{"formula": "MgO", "case": "film with its surfaces parallel to the (001) planes, about 10 Å thick, with Cu for the outermost Mg", "xc": "optB86b-vdW", "density of states within about 0.2 eV of the Fermi level [states/eV per atom]": 0.487}
{"formula": "trigonal CHfN2Zr2", "sg": "P3m1", "case": "point defect O_N (next to 3 Hf and 3 Zr), 1 in 8", "xc": "DFT (PBEsol)", "density of states within about 0.4 eV of the Fermi level [states/eV per atom]": 0.287}
{"formula": "Ge3Si", "sg": "R3m", "case": "neutral Ge-on-Si antisite, 28-atom cell, Ge-rich", "xc": "PET-MAD-S 1.6 (machine-learned potential)", "defect formation energy [eV]": 0.00}
{"formula": "B6C3SSe2", "case": "two-dimensional structure", "xc": "PBE0@PBE", "remark": "doubtful", "ionization energy [eV]": 5.35}
{"formula": "Ti2Ni2PtSi", "sg": "P21/m", "xc": "DFT (PBE)", "density of states within about 0.4 eV of the Fermi level [states/eV per atom]": 0.804}
{"formula": "Ag2CO3", "sg": "P21/m", "case": "(001) surface, 15.0 Å film", "xc": "RPBE", "theoretical band gap [eV]": 0.89, "measured": "bulk Ag2CO3 (monoclinic, P21/m): band gap = 2.36 eV (powder, UV-vis diffuse reflectance)"}
{"formula": "beta-AlNi (110) surface", "case": "4.1 Å film", "xc": "DFT (PBE)", "surface energy [J/m2]": 1.63}
{"formula": "AlInGaSb3", "sg": "P1", "xc": "r2SCAN meta-GGA", "mean distance from Al to its 4 nearest neighbours [Å]": 2.681}
{"formula": "monoclinic MgO6V2", "sg": "C2/m", "xc": "DFT-LDA", "shortest distance between two atoms [Å]": 1.664}
{"formula": "cubic Ag3Pd", "sg": "Pm-3m", "xc": "DFT (PBE)", "density of states within about 0.4 eV of the Fermi level [states/eV per atom]": 0.273, "highest zone-centre vibration of the computed cell [cm⁻¹]": 171.0, "energy of mixing from Ag and Pd in the Fm-3m structure [meV/atom]": -53.07}
{"formula": "Ga4AsN3", "sg": "P-43m", "case": "neutral As vacancy, 32-atom cell", "xc": "DFT (PBEsol)", "theoretical gap between filled and empty levels [eV]": 0.000}
{"formula": "hexagonal Ga2SSe", "sg": "P63mc", "case": "point defect P_S, under -1.5% of biaxial strain in the (0001) plane, 1 in 8", "xc": "SCAN", "remark": "doubtful: it includes the strain energy of another functional's geometry", "substitution energy [eV]": 2.00}
{"formula": "zinc-blende GeSn", "xc": "r2SCAN meta-GGA", "remark": "doubtful", "density of states within about 0.2 eV of the Fermi level [states/eV per atom]": 0.013}
{"formula": "tetragonal Cl8Li2MnNa4", "sg": "I4/mmm", "xc": "r2SCAN meta-GGA", "largest spin moment on one atom [μB]": 4.464}
{"formula": "rhombohedral GeSSeSn", "sg": "R3m", "xc": "PET-OMAD-S (machine-learned potential)", "remark": "without LO-TO splitting", "top optical phonon [cm-1]": 219}
{"formula": "triclinic HfO8Si2Sn", "sg": "P-1", "xc": "RPBE", "remark": "doubtful: it includes the strain energy of another functional's geometry", "energy of formation [eV/atom]": -2.21}